Computed values

rhombohedral Al2PAs(11-20) (R3m), 7.9-Å-thick slab by DFT-PBEsol → ionisation energy 5.6 eV
GeZrO4 (Cmmm) by DFT-r2SCAN → V/N 11 Å^3/atom [experimental value: GeZrO4 (I41/a): volume = 10.41 Å³/atom (diffraction)]
B2 MgY (Pm-3m), Ag substituting for Y, 1 in 16 by DFT-PBE → substitutional energy 0.5 eV
orthorhombic HfTi3N2(010) (Amm2), 7.0-Å-thick slab by DFT-PBEsol → surface energy γ 2.4 J/m²
SrBaH4 (P4/mmm) by PBE+D3 → calculated largest gap near EF 0.719 eV, calculated gap between the highest occupied and lowest unoccupied levels 0.719 eV
Sr, (311) surface slab, thickness ≈ 8 Å, Cs substituted for the outermost Sr by DFT-PBEsol → WF 2.1 eV
orthorhombic NbMoSe4 (Pmma), isolated sheet, 3 layers thick by DFT (LDA) → density of states N(E) averaged over approximately EF ± 0.2 eV 0.650 states/eV per atom
trigonal TaSi3C4(11-20) (P3m1), 4.7-Å-thick slab by PET-OMat-S (machine-learned potential) → surface energy γ 2.2 J/m²
hexagonal WMoSe2Te2 (P-6m2), selenium-site chlorine, 1 in every 8 substituted by rev-vdW-DF2 → substitutional energy 0.6 eV
rhombohedral TiNbC2(11-20) (R-3m), 7.7-Å-thick slab by DFT-r2SCAN → density of states N(E) averaged over approximately EF ± 0.2 eV 0.318 states/eV per atom
α-TiNI (Pmmn), sheet, 1 layer by PBE+D3(BJ) → heat of formation -1.3 eV per atom
tetragonal Sc2Ni2Sn(100) (P4/mbm), 10.7-Å-thick slab by DFT-r2SCAN → WF 3.2 eV